Within PBEsol, K3AuO2 (space group Ibam, orthorhombic) (at the lattice parameters of K3AgO2) (remark: without LO-TO splitting) is found to have a top optical phonon of 489 cm-1.
Experimentally, LiGaO2 (Pna21) has a band gap of 5.6 eV (powder, optical band gap). Within r2SCAN+rVV10, LiGaO2 (space group I-42d, tetragonal) is found to have a calculated band gap of 3.87 eV.
BaMgGeSe4 (space group P4/nbm) was studied in HSE06, where its calculated smallest direct gap equals 2.755 eV.
ordered TiS1.5Te0.5 (space group P3m1, trigonal) was studied in AM05+SOC, where its density of states within about 0.2 eV of the Fermi level equals 0.382 states/eV per atom.
YRhTe (space group F-43m, cubic) was studied in r2SCAN, where its energy of formation equals -1.26 eV/atom.
As measured, GeO2 (rutile, P42/mnm) has a band gap of 4.68 eV. Within HSE06, GeO2 (space group Pbca, orthorhombic) is found to have a calculated smallest direct gap of 4.184 eV.
CsRbLiInH6 (space group P3m1, trigonal) (+1.6% equibiaxial strain in (0001), other strain components zero) was studied in r2SCAN (remark: without LO-TO splitting), where its top optical phonon equals 1363 cm-1.
CoNiB2 (space group Amm2, orthorhombic) was studied in MACE-MPA-0 (machine-learned potential), where its lowest optical phonon at the zone centre (negative if imaginary) equals 199.3 cm⁻¹.